Crystal  Symmetry  System  Theory  Remark  Formation enthalpy [eV/atom]  measured
monoclinic PbSc4AsTe2  P2/m, no. 10  -  r2SCAN+rVV10  -  -1.2  -
FeGaO3  P63/mmc  -  SCAN+rVV10  doubtful: it includes the strain energy of another functional's geometry  -1.8  -
V5CuFe4  P4/mmm  -  PET-OMat-S (machine-learned potential)  doubtful: it relaxed to a cell whose proportions differ from the given one's by over 8%  -0.1  -
tetragonal NiAu6Ta  P4/mmm, no. 123  -  DFT-r2SCAN  -  0.2  -
tetragonal AgCrZr2  P4/mmm, no. 123  -  DFT-r2SCAN  -  0.1  -
tetragonal TiNaK2OF5  I4mm, no. 107  -  SevenNet-l3i5 (machine-learned potential)  -  -3.1  -
tetragonal AlPdMg2  P4/mmm, no. 123  -  OFR2  -  -0.4  -
Mn4SnC2As  P-6m2  -  DFT-HSE06  not the ground state; doubtful  0.2  -
monoclinic Sn3AgNi3  Cm, no. 8  -  DFT (LDA)  doubtful: it includes the strain energy of another functional's geometry  -0.1  -
Ag7Ga  Pmmm  -  DFT-PBEsol  -  0.0  -
orthorhombic WTiB2  Amm2, no. 38  -  DFT-PBEsol  -  -0.8  -
L21 AlCo2Ti  -  -  rVV10  -  -0.6  formation enthalpy -0.57 eV/atom (powder, 298 K, high-temperature direct synthesis calorimetry)
orthorhombic GaNaSe2  Ibam, no. 72  -  r2SCAN+D3(BJ)  -  -1.0  -
monoclinic C6H6Se4  P2_1, no. 4  -  r2SCAN+D3(BJ)  -  0.2  -
tetragonal Al4Ru5Nb  P4/mmm, no. 123  -  DFT-r2SCAN  -  -0.7  -
monoclinic Mo2TiHfSi8  P2, no. 3  -  DFT-r2SCAN  -  -0.4  -
rhombohedral Co2Rh2Ru3  R-3m, no. 166  -  MACE-MPA-0 (machine-learned potential)  -  0.1  -
orthorhombic InAu4Y  Cmmm, no. 65  -  rMS-RPBEl  doubtful: it includes the strain energy of another functional's geometry  -0.5  -
MgErNi4  F-43m  -  DFT-r2SCAN  -  -0.4  -
orthorhombic AgNi3  Pmm2, no. 25  -  RPA@PBEsol  doubtful: it includes the strain energy of another functional's geometry  0.2  -
cubic NbScCa2O6  Fm-3m, no. 225  -  DFT-r2SCAN  -  -3.3  -
orthorhombic MoTi4GeSi2  Imm2, no. 44  -  DFT-HSE06  -  -0.5  -
monoclinic Ga2In3As2Sb3  Cm, no. 8  -  DFT-PBEsol  -  -0.1  -
Ni2AuIn  P4/mmm  -  DFT-r2SCAN  -  -0.1  -
trigonal Bi2Ti3ScP2  P-3m1, no. 164  ordered, space group P3m1, 2% unlike pairs  r2SCAN+SOC  doubtful: a label or description may not fit the structure that was computed  -0.9  -
monoclinic Cu7Pt3  Cm, no. 8  -  BEEF-vdW  doubtful: it includes the strain energy of another functional's geometry  0.0  -
monoclinic InSc4SeS2  P2/m, no. 10  -  DFT-PBEsol  -  -1.5  -
tetragonal NbHf2Ge2  P4/mbm, no. 127  -  DFT-HSE06  -  -0.8  -
cubic InNi3  Pm-3m, no. 221  magnetic ordering: ferromagnetic  DFT (LDA)  doubtful: it includes the strain energy of another functional's geometry  -0.1  InNi3 (P63/mmc): formation enthalpy -46.93 kJ/mol (298.15 K, experimental value quoted from Schmid)
orthorhombic AuCaSrN  Cmcm, no. 63  -  SOGGA  doubtful: it includes the strain energy of another functional's geometry  -0.7  -
tetragonal Pd2Co  I4/mmm, no. 139  -  RPA@PBEsol  doubtful: it includes the strain energy of another functional's geometry  -0.1  -
orthorhombic PdRb2S2  Cmc2_1, no. 36  -  PET-OMat-S (machine-learned potential)  -  -0.9  -